DFT results

monoclinic molybdenum diarsenide in C2/m; r2SCAN meta-GGA; shortest distance from Mo to its first shell of neighbours: 2.578 Å; longest distance from Mo to its first shell of neighbours: 3.325 Å
monoclinic Bi2Se2IBr in Pm, uniaxial [001] strain of +0.8%; HSE06+D3; lowest optical phonon at the zone centre (negative if imaginary): 38.74 cm⁻¹
tetragonal copper aluminum diselenide in P-4m2, same cell size and shape as CuAlS2; N12-SX; calculated band gap: 2.32 eV [expt.: unstrained CuAlSe2 (I-42d): band gap 2.65 eV]
ZnBeSi2As4 in I-4; DFT (PBEsol); bulk modulus: 79 GPa
cubic Ca6HfSe8 in Fm-3m; r2SCAN meta-GGA; mean electronic relative permittivity: 5.222; long-wavelength refractive index (mean over directions): 2.285; birefringence (extraordinary less ordinary index): 0.000
tetragonal ZrZnAl2 in P4/mmm, at 1.5 gigapascals; LDA (VWN); density of states within about 0.2 eV of the Fermi level: 0.244 states/eV per atom; mean Fermi velocity: 8.322 10⁵ m/s
monoclinic In2GaAlN4 in Pm; evGW0@r²SCAN; calculated band gap: 1.45 eV
cubic LiVF6 in Fm-3m; r²SCAN+D3(BJ)-ATM; lowest optical phonon at the zone centre (negative if imaginary): -47.24 cm⁻¹; mean electronic relative permittivity: 2.327; long-wavelength refractive index (mean over directions): 1.526; birefringence (extraordinary less ordinary index): 0.000
cubic lithium tetracyanoborate in P-43m; DFT (PBEsol); energy of formation: 0.04 eV per atom
tetragonal Cr4Mg in I4/m; r2SCAN meta-GGA; density of states within about 0.2 eV of the Fermi level: 0.789 states/eV per atom
tetragonal Mg4AuTl in I422; SCAN; density of states within about 0.2 eV of the Fermi level: 0.309 states/eV per atom
Ba6Se3TeS2 in C2/m; r²SCAN0; calculated band gap: 3.56 eV
monoclinic HfVI6 in C2/m, +0.75% (0001) biaxial strain; CHGNet 0.3.0+D3(BJ) (machine-learned potential); highest zone-centre vibration of the computed cell: 136.9 cm⁻¹; energy relative to the unstrained cell: 0.217 meV/atom; mean in-plane stress, positive in tension: 0.145 GPa
monoclinic NiPtCu2 in C2/m; SevenNet-0 (machine-learned potential); volume: 12.7 Å³ per atom
AuPS2 in Cm, +2.4% uniaxial strain along [001], other dimensions held; rVV10 (remark: without LO-TO splitting); top optical phonon: 621 cm⁻¹
rhombohedral Y2GaTe in R-3m, same cell size and shape as La2GaTe; DFT-LDA; density of states within about 0.2 eV of the Fermi level: 0.559 states/eV per atom; mean Fermi velocity: 4.086 10⁵ m/s